Simulation summary

| Formula | Symmetry | Case | Functional | Remark | Result | experiment |
|---|---|---|---|---|---|---|
| CuAlTi2O6 | R3 | -3% uniaxial strain along [1-100] | MACE-MPA-0+D3(BJ) (machine-learned potential) | - | wavenumber of the lowest-lying optical phonon at the Brillouin zone centre (negative if imaginary) 83.00 cm^-1 | - |
| Sn2Ge5Si | Pm | +1.5% uniaxial strain along [100] | PET-OMAD-S (machine-learned potential) | - | energy relative to the unstrained structure 1.407 meV per atom; longitudinal stress in uniaxial tension (+) or compression (−) 1.191 GPa | - |
| TiVCo2Si2 | Pmn21 | +0.75% isotropic strain within the (001) plane | GGA-PBE | - | mean density of states in a window of roughly ±0.4 eV centred on E_F 0.814 states/eV per atom; energy relative to the unstrained structure 1.487 meV per atom; average in-plane stress (σ_xx + σ_yy)/2 (tensile > 0) 2.468 GPa | - |
| GaAl3O6 | R3 | +1.5% isotropic strain within the (0001) plane | GW (G0W0@PBE) | - | theoretical band-gap energy 7.34 eV | GaAl3O6 (alloy, R-3c): band gap = 7.88 eV (film, XPS energy-loss onset) |
| rocksalt aluminium arsenide | - | - | GFN1-xTB (tight binding) | - | K_0 91 GPa | AlAs (zincblende, F-43m): bulk modulus = 77 GPa |
| Ba2SrTi3O9 | P4mm | +1.5% isotropic strain within the (100) plane | GGA-PBEsol | - | lattice parameter c 12.19 Å; D_calc 5.675 g/cm^3; avg. NN distance r_NN 2.075 Å; shortest bond length from Ba to its first coordination sphere 2.784 Å; distance from barium to the furthest atom in its first coordination sphere 2.967 Å; lattice strain perpendicular to the (100) planes -0.991 % | - |
| lead monotelluride | P63/mmc | - | DFT-LDA | - | wavenumber of the lowest-lying optical phonon at the Brillouin zone centre (negative if imaginary) 33.43 cm^-1 | - |
| BAl2NP2 | P3m1 | - | vdW-DF-C09 | - | mean atomic volume 14.4 Å3/atom | - |
| GeSi2N4 | I-42d | - | GGA-PBE | - | unit cell dimension a 6.587 Å; lattice parameter c 6.683 Å; D_calc 4.234 g/cm^3; avg. NN distance r_NN 1.769 Å | - |
| In2GaAlP4 | Pm | - | optB88-vdW | - | theoretical band-gap energy 0.92 eV | Al0.25Ga0.25In0.5P (alloy, F-43m): band gap = 2.25 eV (disordered alloy, at direct-indirect crossover composition) |
| MnAu | Pm-3m | - | GGA-PBEsol | - | mean density of states in a window of roughly ±0.4 eV centred on E_F 0.593 states/eV per atom; max. atomic spin moment m_s 3.752 μ_B | MnAu (distorted CsCl type, P4/mmm): ordered moment = 3.5 μB (for Mn) |
| Ni4Ge3Si3 | P-6m2 | - | SevenNet-l3i5 (machine-learned potential) | - | mean atomic volume 13.9 Å3/atom | - |
| Na8MnAs4 | Fd-3m | - | GGA-PBE | - | E_f -0.39 eV/atom | - |
| RhCuAl2 | P4/mmm | +2% isotropic strain within the (001) plane | GGA-PBE | - | theoretical band-gap energy 0.00 eV | - |
| Ga4AlP5 | Imm2 | -1% isotropic strain within the (010) plane | GGA-PBE | - | mean atomic volume 20.6 Å3/atom | - |
| InVTe3 | P3m1 | +1% isotropic strain within the (0001) plane | DFT-LDA | - | total magnetic moment per atom 0.40 Bohr magnetons per atom | - |
| InBe4Au3 | R3 | - | MACE-MPA-0 (machine-learned potential) | - | elastic modulus C44 33.21 GPa; Poisson's ratio ν_H in the Hill approximation 0.399; isotropic aggregate V_P 3.920 km/s; shear sound speed (polycrystalline) 1.610 km/s; Debye characteristic temperature from elastic data 227.4 K | - |
| cubic K2SiF6 | Fm-3m | - | DFT-LDA | - | mean atomic volume 13.1 Å3/atom | volume = 14.99 Å³/atom (diffraction) |
| VNi2 | I4/mmm | - | DFT-LDA | doubtful: it includes the strain energy of another functional's geometry | E_f -0.20 eV/atom | - |
| antiperovskite Ca3SnO | Pm-3m | strained +2.25% in shear between [001] and [110] | SevenNet-l3i5 (machine-learned potential) | without LO-TO splitting | ω_max(Γ) 283 cm^-1 | - |
| Ga5ScN6 | Cm | - | GFN1-xTB (tight binding) | - | K_0 103 GPa | - |
| CdI2 | - | sheet, -0.8% biaxial strain in its plane | DFT-LDA | - | EA 4.03 eV | - |
| TaGe | F-43m | - | RPBE | - | mean density of states in a window of roughly ±0.2 eV centred on E_F 0.848 states/eV per atom; mean magnitude of the group velocity on the Fermi surface 3.707 10⁵ m/s; elastic modulus C11 92.06 GPa; elastic modulus C12 79.31 GPa; elastic modulus C44 -11.09 GPa | - |
| Pt8Ge3Si5 | Pm | +0.5% biaxial strain in the (001) plane | GGA-PBE | - | distance from silicon to the furthest atom in its first coordination sphere 2.973 Å; lattice strain perpendicular to the (001) planes -0.515 % | - |
| InAlNSb | R3m | strained +1.5% in shear between [0001] and [1-100] | GGA-PBE | - | avg. NN distance r_NN 2.174 Å; shortest bond length from Al to its first coordination sphere 1.868 Å; distance from aluminum to the furthest atom in its first coordination sphere 1.868 Å | - |
| Pb2HfZrO6 | I4mm | - | MACE-MPA-0 (machine-learned potential) | - | mean atomic volume 14.9 Å3/atom | - |
| bismuth oxyselenide | R3m | - | MACE-MPA-0 (machine-learned potential) | doubtful: it includes the strain energy of another functional's geometry | E_f -0.85 eV/atom | Bi2O2Se (I4/mmm): formation enthalpy = -437.7 kJ/mol (298 K, temperature dependence of measured decomposition pressure) |
| cubic aluminium nitride | F-43m | biaxially strained by +2% in the (111) plane, cell otherwise fixed | PBE0 | - | theoretical lowest direct band-gap energy E_dir 5.548 eV | AlN (F-43m): smallest direct gap = 5.93 eV (film, spectroscopic ellipsometry) |
| antimony(III) sulfide | - | 2D sheet, biaxial in-plane strain ε = -2% | BLYP+D3 | - | EA 4.53 eV | - |
| KScHf2O6 | Amm2 | - | r²SCAN | doubtful | electron effective mass 2.27 mₑ | - |
| TaVO5 | Pmc21 | - | LAK | - | theoretical band-gap energy 1.88 eV | - |
| SrPbTi2O6 | Pmm2 | - | GGA-PBEsol | without LO-TO splitting | ω_max(Γ) 718 cm^-1 | - |